1. orthorhombic RbInBr3 (space group #44): PBEsol shear modulus (Hill average) 2.94 GPa, Young's modulus (Hill average) 7.58 GPa, highest zone-centre vibration of the computed cell 226.7 cm⁻¹, Poisson's ratio (Hill average) 0.291, longitudinal speed of sound in a polycrystal 1.658 km/s, transverse speed of sound in a polycrystal 0.900 km/s
2. trigonal HfSnS2Te2 (space group #156): rVV10 density of states within about 0.2 eV of the Fermi level 0.514 states/eV per atom, elastic constant C11 65.06 GPa, elastic constant C12 48.09 GPa, elastic constant C13 11.51 GPa, elastic constant C33 41.28 GPa, elastic constant C44 0.10 GPa
3. BaMgS2O8 (space group P-3m1): PBEsol (remark: without LO-TO splitting) top optical phonon 1150 cm-1
4. monoclinic CsBeCl3 (space group #12): r2SCAN+D4 (remark: doubtful) hole mass (harmonic mean over directions) 4.468 m_e
5. rhombohedral LuNiF6 (space group #148): PBEsol+U largest spin moment on one atom 2.375 μB
6. LiTaF6 (space group C2/m), on the lattice of LiVF6: r2SCAN mean distance to the nearest neighbour 1.904 Å, mean distance from the Ta site to its 6 nearest neighbours 1.900 Å
7. monoclinic MgZnPbSnTe4 (space group #10): r2SCAN computed band gap 0.0 eV
8. rhombohedral SrZnNBr (space group #166): LDA (remark: without LO-TO splitting) top optical phonon 482 cm-1
9. cubic HfGe (space group #225): r2SCAN energy of formation -0.7 eV/atom
10. hexagonal WMoTiC3 (space group #174): PET-OMat-S (machine-learned potential) elastic constant C44 137.9 GPa, Poisson's ratio (Hill average) 0.266, longitudinal speed of sound in a polycrystal 7.356 km/s, transverse speed of sound in a polycrystal 4.154 km/s, elastic Debye temperature 628.5 K
11. tetragonal Cd3Zn2Sn (space group #123): r2SCAN lattice constant a 3.067 Å, lattice constant c 13.01 Å, density 7.965 g/cm³, mean distance to the nearest neighbour 2.940 Å, mean distance from Cd to its 8 nearest neighbours 2.970 Å
12. hexagonal SrAu2Al3 (space group #191): MS-PBEl density of states within about 0.4 eV of the Fermi level 0.350 states/eV per atom
13. orthorhombic MgSc2Zn (space group #65): PET-MAD-S 1.6 (machine-learned potential) volume 21 Å³/atom
14. tetragonal BaRhIrAl2 (space group #119), in the BaRhIrSn2 lattice: HSE06 density of states within about 0.2 eV of the Fermi level 0.224 states/eV per atom
15. tetragonal AgGa3 (space group #123): SG4 density of states within about 0.2 eV of the Fermi level 0.332 states/eV per atom
16. orthorhombic Ir3Au (space group #65): optB88-vdW volume 15 Å³/atom
17. hexagonal TiNbSiC (space group #187): PET-OMat-S (machine-learned potential) elastic constant C44 146.7 GPa, Poisson's ratio (Hill average) 0.245, longitudinal speed of sound in a polycrystal 7.695 km/s, transverse speed of sound in a polycrystal 4.471 km/s, elastic Debye temperature 620.2 K
18. hexagonal LiSnAs (space group #186): PBEsol volume 22 Å³/atom
19. trigonal GaAl2P3 (space group #156), external pressure of 1 GPa: PBEsol volume 20 Å³/atom
20. BaRhGa (space group P4/nmm): r2SCAN elastic constant C33 15.26 GPa, elastic constant C44 11.05 GPa, Poisson's ratio (Hill average) 0.216, longitudinal speed of sound in a polycrystal 2.798 km/s, transverse speed of sound in a polycrystal 1.685 km/s, elastic Debye temperature 184.1 K
21. monoclinic SnZn4Te2Se3 (space group #8): PET-OMAD-S (machine-learned potential) (remark: without LO-TO splitting) top optical phonon 226 cm-1
22. trigonal Hf2ZrS3Se3 (space group #156): r2SCAN+D3(BJ) energy of formation -1.7 eV/atom
23. trigonal Sc3Zn2Ga (space group #164), (0001) plane strained biaxially by +0.8%: PET-OMat-S (machine-learned potential) (remark: without LO-TO splitting) top optical phonon 230 cm-1
24. orthorhombic RbNa2P (space group #59): HSE06 computed band gap 0.8 eV
25. orthorhombic In3P2As (space group #31): PET-OMAD-S (machine-learned potential) (remark: without LO-TO splitting) top optical phonon 330 cm-1
26. orthorhombic VMoSi (space group #46), in the TiMoSi lattice: LDA (VWN) density of states within about 0.2 eV of the Fermi level 1.066 states/eV per atom
27. lautite (CuAsS): r2SCAN+D4 (remark: doubtful: it includes the strain energy of another functional's geometry) energy of formation -0.3 eV/atom; vs experiment: formation enthalpy = -64.11 kJ/mol (298 K, EMF with Cu+ solid electrolyte)
28. monoclinic Sb2Se2S (space group #12): r2SCAN+rVV10 volume 26 Å³/atom
29. CrSeTe (space group P3m1): optB88-vdW density of states within about 0.2 eV of the Fermi level 0.548 states/eV per atom, mean Fermi velocity 4.180 10⁵ m/s, spin polarisation near the Fermi level 54.50 %, largest spin moment on one atom 2.620 μB
30. trigonal PbRuTeO6 (space group #149), +2% equibiaxial strain in (0001), other strain components zero: HSE06 largest spin moment on one atom 1.343 μB, energy relative to the unstrained cell 12.34 meV/atom, mean in-plane stress, positive in tension 6.689 GPa
31. trigonal RbNaHgF6 (space group #149), in the CsNaHgF6 lattice: r2SCAN (remark: without LO-TO splitting) top optical phonon 444 cm-1
32. tetragonal Au3BiS4 (space group #121): PBEsol lowest optical phonon at the zone centre (negative if imaginary) 20.18 cm⁻¹